Simulation summary

SrAg4Ge3 (space group P4/mmm) by HSE06 → density of states within about 0.2 eV of the Fermi energy 0.309 states/eV per atom
CuW (space group Pmma, No. 51) by PBEsol → density of states within about 0.2 eV of the Fermi energy 0.608 states/eV per atom, avg. Fermi velocity v$_F$ 4.588 10⁵ m/s
Ta$_2$CrSe$_4$ (space group C2/m, No. 12) by r²SCAN → density of states within about 0.2 eV of the Fermi energy 0.417 states/eV per atom, near-E$_F$ spin polarization 39.84 %, highest spin moment of any atom 3.455 Bohr magnetons
VWSi2C4 (space group P3m1), on the lattice of NbWSi2C4 by PBEsol → density of states within about 0.2 eV of the Fermi energy 0.336 states/eV per atom
IrAgCo$_4$ (space group P4/mmm, No. 123) by PBEsol → density of states within about 0.2 eV of the Fermi energy 1.245 states/eV per atom, near-E$_F$ spin polarization -33.06 %, highest spin moment of any atom 1.661 Bohr magnetons
CuCaAsF (space group P4/nmm, No. 129) by r2SCAN+D3(BJ) → density of states within about 0.2 eV of the Fermi energy 0.371 states/eV per atom
NiAs-type TiTe (space group P6$_3$/mmc, No. 194), under an applied pressure of 4.5 GPa by r²SCAN → density of states within about 0.2 eV of the Fermi energy 0.639 states/eV per atom, avg. Fermi velocity v$_F$ 2.170 10⁵ m/s
Co (space group Fm-3m) by LDA → density of states within about 0.2 eV of the Fermi energy 1.312 states/eV per atom, avg. Fermi velocity v$_F$ 3.367 10⁵ m/s, near-E$_F$ spin polarization -48.45 %, highest spin moment of any atom 1.486 Bohr magnetons; vs lab value: Co (cubic close-packed (fcc), nanocrystalline, Fm-3m): ordered moment 1.8 μB (film, 21.6 nm, for Co, 300 K, SQUID magnetometry)
Ni5Au2Sb (space group I4/mmm) by LAK → density of states within about 0.2 eV of the Fermi energy 0.715 states/eV per atom
Bi$_2$CaHg$_2$Na$_2$ (space group R-3m, No. 166), (0001)-plane biaxial strain: +2%, cell clamped out of plane by r2SCAN+SOC → density of states within about 0.2 eV of the Fermi energy 0.351 states/eV per atom
Cd$_4$CaSr$_5$ (space group P4/mmm, No. 123), -1% (001) biaxial strain by r²SCAN → density of states within about 0.2 eV of the Fermi energy 0.792 states/eV per atom, ΔE vs. the undeformed cell 1.222 meV/atom, average in-plane stress (tensile positive) -0.452 GPa
Sc$_4$CAs$_2$ (space group I4/mmm, No. 139) by OFR2 → density of states within about 0.2 eV of the Fermi energy 0.848 states/eV per atom